DFT results

| Compound | Space group | System | lab value | Functional | Remark | Result |
|---|---|---|---|---|---|---|
| rhombohedral LaAlO3 | - | Ta on the Al site, 1 in 8 | - | HSE06 | doubtful: differences from other cells or methods may come from unequal k-meshes, smearings or other settings | largest local magnetic moment (spin contribution) 1.163 μB |
| tetragonal SrTiO3 | I4/mcm | W substituting for Sr, 1 in 8 | - | r2SCAN+rVV10 | doubtful: differences from other cells or methods may come from unequal k-meshes, smearings or other settings | largest local magnetic moment (spin contribution) 1.490 μB |
| CrOF3 | P41 | - | - | rVV10 | - | largest local magnetic moment (spin contribution) 0.972 μB |
| VAl4O7 | Cmcm | Ta on the vanadium site, 1 in 4 | - | r²SCAN | - | largest local magnetic moment (spin contribution) 2.415 μB |
| MnVSe3 | Pm | neutral missing Se atom (next to 3 Mn and 1 V), 30-atom cell | - | r²SCAN | - | largest local magnetic moment (spin contribution) 4.216 μB |
| WVO4 | Pmn21 | (100) surface plane, 5.6 Å film | - | r2SCAN+rVV10 | - | largest local magnetic moment (spin contribution) 1.509 μB |
| AgCN4H4 | P-1 | neutral N-on-Ag antisite, 40-atom cell | - | rVV10 | doubtful: differences from other cells or methods may come from unequal k-meshes, smearings or other settings | largest local magnetic moment (spin contribution) 0.738 μB |
| FeRhPd | P4/nmm | (110) surface plane, 3.8 Å film | - | PBEsol+SOC | - | largest local magnetic moment (spin contribution) 3.069 μB; largest magnitude of the atomic orbital moment μL 0.056 μB |
| SnGe2Si5 | P-42m | Bi on the Sn site, 1 in 4 | - | r²SCAN | doubtful | largest local magnetic moment (spin contribution) 0.010 μB |
| ScCo | Pm-3m | (110) surface, 10.9 Å film | - | HSE03 | - | largest local magnetic moment (spin contribution) 1.635 μB |
| SrV3O7 | Pmmn | - | - | r2SCAN+rVV10 | doubtful: it relaxed to a cell whose proportions differ from the given one's by over 8% | largest local magnetic moment (spin contribution) 0.779 μB |
| HMnCl3 | P-1 | - | - | HSE06 | not the ground state | largest local magnetic moment (spin contribution) 4.582 μB |
| Mn2CoAl | F-43m | - | - | r²SCAN | - | largest local magnetic moment (spin contribution) 3.663 μB |
| tetradymite-type Sb2SeTe2 | R-3m | Ti on the Sb site, 1 in 14 | - | r2SCAN0 | - | largest local magnetic moment (spin contribution) 0.058 μB |
| TiVO4 | P21/m | - | - | LDA+U | - | largest local magnetic moment (spin contribution) 0.991 μB |
| kaliochalcite (KH3Cu2S2O10) | - | - | - | LDA+U | - | largest local magnetic moment (spin contribution) 0.693 μB |
| RuIn3 | - | (100)-cut slab, about 10 Å thick, with Tl for the outermost In | - | HSE06 | - | largest local magnetic moment (spin contribution) 1.283 μB |
| Bi2MnNiO6 | P21/c | - | - | PBEsol+U | - | largest local magnetic moment (spin contribution) 3.175 μB |
| M-EuTaO4 | - | - | - | HSEsol | - | largest local magnetic moment (spin contribution) 5.962 μB |
| PtNiCu2 | P4mm | - | - | WC | doubtful | largest local magnetic moment (spin contribution) 0.000 μB |
| Hg2OCl | P-1 | N on the O site, 1 in 8 | - | PBEsol | doubtful: this method may have relaxed the cell to another structure than the given one | largest local magnetic moment (spin contribution) 0.469 μB |
| VBiO3 | Pnma | - | - | MS-B86bl | - | largest local magnetic moment (spin contribution) 1.858 μB |
| MnNi2S6 | C2/m | free-standing 2D crystal, 1 layer | - | MS1 | - | largest local magnetic moment (spin contribution) 2.930 μB |
| BaFeTeO6 | P312 | (11-20) surface plane, 7.6 Å film | - | HLE16 | - | largest local magnetic moment (spin contribution) 3.960 μB |
| KCoCl3 | P63/mmc | (10-10) surface plane, 11.8 Å film | - | SCAN+rVV10 | - | largest local magnetic moment (spin contribution) 2.638 μB |
| Al2V2O7 | C2/c | (001) surface plane, 9.7 Å film | - | r²SCAN | - | largest local magnetic moment (spin contribution) 0.924 μB |
| wolframite-type NiMoO4 | P2/c | - | NiMoO4 (C2/m): ordered moment = 1.45 μB (for Ni, 1.5 K, neutron powder diffraction) | optPBE-vdW | not the ground state | largest local magnetic moment (spin contribution) 1.506 μB |
| YCu2O4 | I41/a | - | - | HSE06 | - | largest local magnetic moment (spin contribution) 0.459 μB |
| Sr2Ag2NiO2Se2 | I4/mmm | - | - | HSE06 | - | largest local magnetic moment (spin contribution) 1.727 μB |
| Ca2CuFeO3S | P4/nmm | (100) surface plane, 5.6 Å film | - | HSE06 | - | largest local magnetic moment (spin contribution) 3.964 μB |
| Ni2GaO4 | I41/amd | - | - | sX-LDA | - | largest local magnetic moment (spin contribution) 1.741 μB |
| Fe6Nb6SO23 | P1 | - | - | r²SCAN | not the ground state | largest local magnetic moment (spin contribution) 4.123 μB |